Simulation summary

Experiment gives CuAlTe2 (I-42d) a thermal conductivity of 0.0325 W/(cm K) (chalcopyrite). When chalcopyrite CuAlTe2 (temperature: 300) is calculated with r2SCAN, the r2SCAN BTE lattice thermal conductivity along c at 300 K is 9.74 W m⁻¹ K⁻¹. When perovskite LuGaO3 (temperature: 300) is calculated with r2SCAN, the r2SCAN BTE lattice thermal conductivity along c at 300 K is 6.23 W m⁻¹ K⁻¹. Experimentally, ZnS (F-43m) has a thermal conductivity of 26.4 W/(m K) (zincblende, 273 K, natural mineral). When zinc-blende ZnS (F-43m) (temperature: 300, grain: 1) is calculated with r2SCAN, the r2SCAN BTE lattice thermal conductivity along c at 300 K is 36.06 W m⁻¹ K⁻¹. When La2O2(O2) (C2/m) (temperature: 300, grain: 20) is calculated with r2SCAN, the r2SCAN BTE lattice thermal conductivity along c at 300 K is 6.68 W m⁻¹ K⁻¹. We ran r2SCAN+rVV10 on ordered Ga0.5Al0.5Sb (I-42d) (temperature: 300) and found that its r2SCAN BTE lattice thermal conductivity along c at 300 K is 40.07 W m⁻¹ K⁻¹. In the lab, ZrSe3 (P21/m) shows a thermal conductivity of 5.4 W/(m K) (polycrystal, 82% dense, 300 K, PPMS). When ZrSe3 (P21/m) (temperature: 300) is calculated with r2SCAN+rVV10, the r2SCAN BTE lattice thermal conductivity along c at 300 K is 0.98 W m⁻¹ K⁻¹. When BeAl2SiN4 (Pc) (temperature: 300) is calculated with r2SCAN, the r2SCAN BTE lattice thermal conductivity along c at 300 K is 122.72 W m⁻¹ K⁻¹ and the r2SCAN isotope effect P = (κ_pure − κ_nat)/κ_nat on the lattice thermal conductivity at 300 K is 0.76 %. When Sc2GeTe4 (C2/m) (temperature: 300) is calculated with r2SCAN, the r2SCAN BTE lattice thermal conductivity along c at 300 K is 0.90 W m⁻¹ K⁻¹.